Simulation summary

TaMo3C2N2 (space group P-6m2), (11-20) surface, 7.2 Å film | vdW-DF-cx | calculated band gap: 0.00 eV
LaRhNiSnAs (100) surface (space group P4/nmm), d_slab = 8.6 Å | r2SCAN meta-GGA | surface energy: 1.01 J/m²
VOBr2 (space group Immm) | PBEsol+DMFT | largest long-lived d-shell local moment in the paramagnetic state: 1.074 μ_B | max. d-shell μ_inst: 1.690 μ_B
BaAg2SiSe2Te2 (110) surface (space group Fmm2), d_slab = 10.9 Å | r2SCAN meta-GGA | IP: 5.13 eV
ordered Ba0.5Sr1.5Zn (110) surface (space group P4mm), d_slab = 5.5 Å | r2SCAN meta-GGA | surface energy: 0.45 J/m²
2H-barium nickelate (space group P63/mmc) | HSE06 hybrid DFT | lattice parameter along the a axis: 5.645 angstrom | c: 4.775 angstrom; vs observed: a = 5.625, c = 4.82 Å (powder X-ray diffraction)
Mg2Pd3Sn2 (11-20) surface (space group R3m), d_slab = 6.7 Å | r2SCAN meta-GGA | E_vac − E_F: 4.31 eV
wurtzite-stannite Cu2HgGeS4 (space group Pmn21), Ga substituting for Ge, 1 in 4 | DFT-LDA | calculated HOMO-LUMO gap: 0.000 eV | calculated widest gap in the density of states around E_F: 0.212 eV; vs observed: undoped Cu2HgGeS4 (high-temperature orthorhombic, Pmn21): band gap = 1.6 eV
Pt4In (space group I4/m) | HSE06 hybrid DFT | DOS near E_F (about ±0.2 eV): 0.604 states/eV per atom
Ba2Cu4Zn5 (space group C2/m), (100) surface, 5.1 Å film | r2SCAN+SOC | DOS near E_F (about ±0.2 eV): 0.574 states/eV per atom
GaAl2BAs4 (space group R3m), neutral Al vacancy (site 1 of 2), 32-atom cell | PBEsol+D3 | maximum local spin moment: 0.226 μ_B
Mo3Al8 (space group C2/m), Sb substituting for Mo (11-fold site), 1 in 9 | PET-OMAD-S (machine-learned potential) | substitution energy E_sub: 2.66 eV
La6Ag5Al, (010)-oriented film, parent-cubic {110} orientation, thickness of about 8 Å, with replacement of the outermost silver by gold | r2SCAN meta-GGA | calculated band gap: 0.00 eV
HfSn4SSe9 (space group Cm) | rVV10 | E_form: -0.49 eV per atom
CaRh2GaSi (space group P4/nmm), (100) surface, 6.2 Å film | DFT (PBEsol) | E_vac − E_F: 4.22 eV
Cs3H2F (110) surface (space group I4/mmm), d_slab = 12.2 Å | r2SCAN meta-GGA | calculated direct band gap: 3.209 eV
NiC4N2H8O4 (space group C2/m), chlorine-for-oxygen substitution, 1 out of 8 | r2SCAN+rVV10 | calculated widest gap in the density of states around E_F: 1.202 eV | calculated HOMO-LUMO gap: 1.202 eV
Ca2MnIr4P3 (space group P-4m2) | HSE06 hybrid DFT (remark: not the ground state) | E_form: -0.84 eV per atom
Hf5Rh4Zn (space group P4/mmm), niobium-for-hafnium substitution (site 1 of 3), 1 out of 20 | r2SCAN+D3(BJ)+SOC | DOS near E_F (about ±0.4 eV): 0.711 states/eV per atom
Ca2Cu3O5 (space group Cmmm), yttrium-for-calcium substitution, 1 out of 8 | r2SCAN meta-GGA | lattice parameter along the a axis: 3.863 angstrom | cell length b: 19.12 angstrom | c: 3.179 angstrom | average bond length at the dopant site (8 nearest neighbors): 2.416 angstrom | relative change in volume per atom: 0.113 %
EuTaO4 (space group C2/c) | HISS | maximum local spin moment: 5.950 μ_B
HfZr5C5 (space group P-1), neutral zirconium vacancy defect (site 3 of 3), 33-atom simulation cell | r2SCAN meta-GGA | DOS near E_F (about ±0.4 eV): 0.269 states/eV per atom
TaNbCN (space group P3m1), oxygen-for-nitrogen substitution (site 3 of 3), 1 out of 12 | TM | DOS near E_F (about ±0.4 eV): 0.368 states/eV per atom
Hg2Zn2S3Se (space group Pm), tellurium-for-sulfur substitution (site 2 of 3), 1 out of 12 | SCAN0 | calculated widest gap in the density of states around E_F: 2.124 eV | calculated HOMO-LUMO gap: 2.124 eV